Computed values

Task: estimate the DFT-PBEsol result for a (111) slab of CaF2-type NiSi2 (12.4 Å film).
Answer: DOS within ~0.2 eV of E_F 0.306 states/eV per atom

Q: What does DFT-PBE give for W2MoSi6 (#69) (remark: doubtful)?
A: The DOS within ~0.2 eV of E_F is 0.083 states/eV per atom.

Q: What does DFT (LDA) give for a (100) slab of MnGaSn (#129) (6.1 Å film)?
A: The DOS within ~0.2 eV of E_F is 0.775 states/eV per atom, the spin polarization around the Fermi energy is -23.20 % and the maximum spin magnetic moment on a single atom is 2.380 μ_B.

Q: What does DFT-PBEsol give for a (110) slab of La2Co3 (#64) (4.3 Å film)?
A: The DOS within ~0.2 eV of E_F is 0.877 states/eV per atom, the spin polarization around the Fermi energy is 7.09 % and the maximum spin magnetic moment on a single atom is 1.578 μ_B.

Q: What does r2SCAN+D3(BJ) give for the (010) surface of MgIn2 (C2/m) (8.7 Å film)?
A: The DOS within ~0.2 eV of E_F is 0.479 states/eV per atom.

Q: What does PW91 give for a (001) film of MnO (about 11 Å thick) (remark: not the ground state)?
A: The DOS within ~0.2 eV of E_F is 0.311 states/eV per atom, the spin polarization around the Fermi energy is 29.54 % and the maximum spin magnetic moment on a single atom is 4.537 μ_B.

In the lab, CaCo2As2 (I4/mmm) shows an ordered moment of 0.37 μB (for Co, 10 K, saturation magnetisation).
Task: estimate the DFT-r2SCAN result for CaCo2As2 (#139).
Answer: DOS within ~0.2 eV of E_F 0.467 states/eV per atom, spin polarization around the Fermi energy 12.34 % and maximum spin magnetic moment on a single atom 0.880 μ_B

Task: estimate the r2SCAN+D3(BJ) result for a sheet of Hf2ZrNb2S10 (#8) (1 layer) (remark: doubtful).
Answer: DOS within ~0.2 eV of E_F 0.344 states/eV per atom

Q: What does rev-vdW-DF2 give for a sheet of CuFeI4 (#10) (1 layer)?
A: The DOS within ~0.2 eV of E_F is 1.028 states/eV per atom, the spin polarization around the Fermi energy is -43.70 % and the maximum spin magnetic moment on a single atom is 3.410 μ_B.

Q: What does DFT-r2SCAN give for NiCu (#12)?
A: The DOS within ~0.2 eV of E_F is 0.949 states/eV per atom, the avg. Fermi velocity v_F is 2.749 10⁵ m/s, the spin polarization around the Fermi energy is -62.01 % and the maximum spin magnetic moment on a single atom is 0.423 μ_B.

Task: estimate the DFT-PBEsol result for Ge3Si2C (#44).
Answer: DOS within ~0.2 eV of E_F 0.101 states/eV per atom

Task: estimate the DFT-PBEsol result for InCu3O2 (#166).
Answer: DOS within ~0.2 eV of E_F 0.076 states/eV per atom

Task: estimate the revPBE+D3(BJ) result for a (11-20) slab of AgAl (#187) (8.8 Å film) (remark: doubtful).
Answer: DOS within ~0.2 eV of E_F 0.417 states/eV per atom

Q: What does RPBE give for a (111) slab of Cu3Au-type HfRh3 (9.1 Å film)?
A: The DOS within ~0.2 eV of E_F is 1.021 states/eV per atom.

Task: estimate the vdW-DF result for a (100) slab of TaWN2 (#44) (7.3 Å film).
Answer: DOS within ~0.2 eV of E_F 0.492 states/eV per atom

Task: estimate the DFT-PBE result for a (100) film of ordered Sn0.5Si0.5 (about 11 Å thick, with In for the outermost Si) (remark: doubtful).
Answer: DOS within ~0.2 eV of E_F 0.484 states/eV per atom

Task: estimate the DFT-PBEsol result for a (001) slab of layered perovskite Sr2VO4 (18.9 Å film).
Answer: DOS within ~0.2 eV of E_F 0.356 states/eV per atom, spin polarization around the Fermi energy 83.64 % and maximum spin magnetic moment on a single atom 0.678 μ_B

Task: estimate the DFT-PBEsol result for B2 CoAl (Pm-3m).
Answer: DOS within ~0.2 eV of E_F 0.373 states/eV per atom

Q: What does optB88-vdW give for a (001) slab of W2Mo (#139) (9.5 Å film)?
A: The DOS within ~0.2 eV of E_F is 1.020 states/eV per atom.

Q: What does DFT-PBE give for a (110) slab of fcc Co (7.5 Å film)?
A: The DOS within ~0.2 eV of E_F is 1.122 states/eV per atom, the spin polarization around the Fermi energy is -75.04 % and the maximum spin magnetic moment on a single atom is 1.826 μ_B.

Q: What does DFT (LDA) give for a (11-20) slab of NiCuIn (#156) (8.7 Å film)?
A: The DOS within ~0.2 eV of E_F is 0.594 states/eV per atom.

Task: estimate the vdW-DF-cx result for a (110) slab of BeNi (#221) (11.0 Å film).
Answer: DOS within ~0.2 eV of E_F 0.407 states/eV per atom

Task: estimate the PBE+rVV10L result for a (001) slab of Pt (9.9 Å film).
Answer: DOS within ~0.2 eV of E_F 1.843 states/eV per atom

Task: estimate the r2SCAN+rVV10 result for a (010) slab of NbSn2 (#70) (9.9 Å film).
Answer: DOS within ~0.2 eV of E_F 0.628 states/eV per atom

Q: What does DFT-PBE give for a (001) film of LiAg2 (about 14 Å thick ({0001} on the underlying hexagonal axes), with Au for the outermost Ag)?
A: The DOS within ~0.2 eV of E_F is 0.285 states/eV per atom.

Q: What does DFT (LDA) give for a sheet of ZrTiTe4 (P2/m) (2 layers) (remark: doubtful)?
A: The DOS within ~0.2 eV of E_F is 0.351 states/eV per atom.

Q: What does MS2 give for a (10-10) slab of NiAs-type VP (5.4 Å film)?
A: The DOS within ~0.2 eV of E_F is 0.887 states/eV per atom.

Task: estimate the WC result for a (0001) slab of Ir2ZnSi2 (#164) (5.5 Å film).
Answer: DOS within ~0.2 eV of E_F 0.295 states/eV per atom

Q: What does PBE+D3(BJ) give for TaMoS4 (#6)?
A: The DOS within ~0.2 eV of E_F is 0.443 states/eV per atom.

Task: estimate the r2SCAN+rVV10 result for a sheet of TaS2 (#166) (1 layer).
Answer: DOS within ~0.2 eV of E_F 0.469 states/eV per atom

Q: What does rev-vdW-DF2 give for a sheet of NbSSe (#160) (2 layers)?
A: The DOS within ~0.2 eV of E_F is 0.934 states/eV per atom.

Q: What does DFT-r2SCAN give for a (100) film of TiSi (about 7 Å thick)?
A: The DOS within ~0.2 eV of E_F is 0.587 states/eV per atom.